{"formula": "zinc-blende HfC", "sg": "F-43m", "xc": "DFT (PBE)", "volume [Å³ per atom]": 16.2}
{"formula": "ScGaO3", "sg": "No. 62", "case": "+0.75% uniaxial deformation along [001]", "xc": "PET-MAD-S 1.6 (machine-learned potential)", "energy relative to the unstrained cell [meV/atom]": 0.426, "uniaxial stress, positive in tension [GPa]": 1.846}
{"formula": "CoIr2", "sg": "No. 164", "case": "+3% biaxial strain in (0001), no Poisson relaxation", "xc": "DFT (PBE)", "theoretical band gap [eV]": 0.00}
{"formula": "Ag3CuNi2Sn2", "sg": "No. 6", "case": "biaxially strained by +2% in the (001) plane", "xc": "r2SCAN meta-GGA", "volume [Å³ per atom]": 16.1}
{"formula": "HgZnSe2", "sg": "No. 156", "xc": "PET-OMAD-S (machine-learned potential)", "lowest optical phonon at the zone centre (negative if imaginary) [cm⁻¹]": 31.41}
{"formula": "GeSi3O8", "sg": "Immm", "case": "at 4 GPa", "xc": "rigid-ion Morse (force field)", "remark": "without LO-TO splitting", "highest zone-center phonon [cm⁻¹]": 1052}
{"formula": "AuCu3Sn4", "sg": "P2/m", "case": "-0.8% biaxial strain in the (001) plane", "xc": "DFT (PBE)", "lattice constant a [Å]": 5.181, "lattice constant b [Å]": 4.244, "lattice constant c [Å]": 7.435, "density [g/cm³]": 8.762, "mean distance to the nearest neighbour [Å]": 2.653, "shortest distance from Au to its first shell of neighbours [Å]": 2.590}
{"formula": "RuNiSi2", "sg": "P21", "xc": "MACE-MPA-0 (machine-learned potential)", "volume [Å³ per atom]": 12.2}
{"formula": "GaAlAsSb", "sg": "No. 25", "xc": "r2SCAN+D3(BJ)", "theoretical smallest direct gap [eV]": 0.757}
{"formula": "InGa6AlN8", "sg": "No. 8", "xc": "GFN1-xTB (tight binding)", "volume [Å³ per atom]": 13.4}
{"formula": "MgCdZn4O6", "sg": "No. 8", "xc": "vdW-DF2", "hole mass (harmonic mean over directions) [m_e]": 0.631}
{"formula": "SnI2", "case": "freestanding sheet", "xc": "MACE-MPA-0 (machine-learned potential)", "remark": "without LO-TO splitting", "highest zone-center phonon [cm⁻¹]": 142}
{"formula": "hexagonal NbSi2", "case": "-1.5% uniaxial deformation along [1-100]", "xc": "r2SCAN meta-GGA", "density of states within about 0.2 eV of the Fermi level [states/eV per atom]": 0.371}
{"formula": "TiWSi4", "sg": "No. 38", "xc": "PET-MAD-S 1.6 (machine-learned potential)", "bulk modulus [GPa]": 159}
{"formula": "GaAl", "sg": "Aem2", "xc": "DFT (PBE)", "formation energy [eV per atom]": 0.06}
{"formula": "TiW3", "sg": "No. 166", "xc": "EAM (force field)", "volume [Å³ per atom]": 16.3}
{"formula": "ZnCd3S3Se", "sg": "P1", "case": "P1 order with 42% unlike pairs", "xc": "DFT (PBEsol)", "formation energy [eV per atom]": -0.63}
{"formula": "BaSr2Sn3O9", "sg": "No. 123", "case": "biaxially strained by +1.5% in the (001) plane", "xc": "HSE06@PBE", "theoretical smallest direct gap [eV]": 3.336}
{"formula": "BeZn3O4", "sg": "No. 8", "xc": "DFT (PBE)", "theoretical band gap [eV]": 1.37}
{"formula": "PbS", "sg": "No. 63", "xc": "rev-vdW-DF2", "lattice constant a [Å]": 4.137, "lattice constant b [Å]": 11.72, "lattice constant c [Å]": 4.290, "density [g/cm³]": 7.640, "mean distance to the nearest neighbour [Å]": 2.712, "observed": "PbS (galena, Fm-3m): density 7.6 g/cm³"}
{"formula": "Cd3Mg", "sg": "R-3m", "xc": "DFT (PBE)", "volume [Å³ per atom]": 22.3, "observed": "Cd3Mg (P63/mmc): volume 21.22 Å³/atom (diffraction)"}
{"formula": "Ta2O5", "sg": "No. 12", "case": "C2/m starting geometry", "xc": "DFT (PBE)", "theoretical band gap [eV]": 1.92, "observed": "Ta2O5 (phase not stated): band gap 3.9 eV"}
{"formula": "NiV2O6", "sg": "P-1", "case": "+1% uniaxial strain along [001]", "xc": "PET-OMat-S (machine-learned potential)", "energy relative to the unstrained cell [meV/atom]": 0.488, "uniaxial stress, positive in tension [GPa]": 1.364}
{"formula": "W4SeTe7", "sg": "No. 6", "case": "+3% biaxial strain in (001), no Poisson relaxation", "xc": "PBE+D3(BJ)", "mean distance to the nearest neighbour [Å]": 2.740, "shortest distance from Se to its first shell of neighbours [Å]": 2.662, "longest distance from Se to its first shell of neighbours [Å]": 2.757}
{"formula": "Ti3Nb2WN6", "sg": "No. 65", "xc": "DFT (PBEsol)", "formation energy [eV per atom]": -1.39}
{"formula": "β-Si3N4", "sg": "P63/m", "xc": "HSE06@PBE", "theoretical band gap [eV]": 5.72, "observed": "Si3N4 (amorphous): band gap 5.0 eV (approximate value)"}
{"formula": "Al4AsSb3", "sg": "No. 115", "xc": "DFT (PBE)", "volume [Å³ per atom]": 28.5}
{"formula": "Li2NbOsS6", "sg": "No. 148", "xc": "DFT (PBEsol)", "volume [Å³ per atom]": 17.1}
{"formula": "CaVAsO6", "sg": "No. 8", "case": "biaxially strained by +1% in the (001) plane", "xc": "HSE06 hybrid DFT", "theoretical band gap [eV]": 3.87}
{"formula": "B4Ge", "sg": "No. 166", "xc": "DFT-LDA", "density [g/cm³]": 4.142, "mean distance to the nearest neighbour [Å]": 1.839, "lattice constant a [Å]": 6.224, "lattice constant c [Å]": 12.46, "mean distance from the Ge site to its first shell of neighbours [Å]": 2.173}
{"formula": "rutile TaO2", "sg": "No. 136", "xc": "DFT-LDA", "density of states within about 0.2 eV of the Fermi level [states/eV per atom]": 0.391}
{"formula": "In4Se3S", "sg": "No. 6", "xc": "DFT-LDA", "remark": "doubtful: the gap is so narrow that the bands may be inverted", "hole mass (harmonic mean over directions) [m_e]": 0.091}